First-principles data

Compound; Symmetry; Case; Theory; Remark; Result; lab value
ordered SnS1.5Se0.5; P3m1; -; PBE+D3(BJ); doubtful; static relative permittivity 17; -
ordered W0.5Mo0.5Se2; P-6m2; +2.4% biaxial strain in the (0001) plane; PBE0@PBE; doubtful: the step to a band edge, which was taken from another method's bands, may not hold here; calculated band gap 1.8 eV; W0.5Mo0.5Se2 (monolayer, P63/mmc): optical gap 1.57 eV (monolayer, 300 K, photoluminescence)
C2 N3 Ti5; R-3m; +2% biaxial strain in the (0001) plane, other dimensions held; PBEsol; -; "DOS near EF (about ±0.2 eV) 0.303 states/eV per atom; elastic strain energy 15.71 meV/atom; ⟨σ∥⟩ (tension positive) 12.92 GPa"; -
MgCdTe2; R3m; -3% biaxial strain in the (0001) plane; PBE; -; electron band mass 0.12 m0; -
Hg2ClI; I4mm; +3% uniaxial strain along [110], other dimensions held; r2SCAN+D3(BJ); -; lowest optical phonon frequency at Γ (imaginary shown as negative) 31.11 cm⁻¹; -
GeSi3; R3m; -; SevenNet-l3i5 (machine-learned potential); -; V/N 21 Å³ per atom; -
rock-salt chromium mononitride; Fm-3m; -3% uniaxial strain along [111], other dimensions held; r²SCAN; "not the ground state; doubtful: the average over energy may be far from the value at the Fermi level itself, and can even change the other way"; DOS near EF (about ±0.2 eV) 0.451 states/eV per atom; -
Cd1 O2 Sn1; P4mm; -; HSE06@PBE; -; calculated band gap 1.2 eV; -
iron(III) oxide; R-3c; -3% biaxial strain in the (0001) plane; PBEsol; -; "lattice constant a 4.571 Å; lattice parameter c 13.70 Å; crystallographic density Dx 6.419 g/cc; mean distance to the closest neighbouring atom 1.852 Å; shortest bond length from Fe to its first coordination sphere 1.852 Å; maximum first-shell Fe–neighbour separation r_max 1.938 Å"; unstrained Fe2O3 (haematite, R-3c): density 5.3 g/cm³ (specific gravity)
Pd1 Pt2 Ti1; P4mm; -; PBEsol; -; "mean Fermi speed 3.821 10⁵ m/s; largest single-site spin moment (m_max) 0.000 μ_B; DOS spin polarization near EF -0.99 %"; -
molybdenum(VI) oxide; -; two-dimensional crystal, +0.8% biaxial strain in its plane; PBE; -; "elastic strain energy 0.688 meV/atom; mean normal membrane stress (tension positive) 1.001 N/m"; -
InS; -; sheet, +1.5% uniaxial strain in its plane, at right angles to a shortest lattice vector, other dimensions held; TPSS; -; VBM depth below vacuum 6.4 eV; -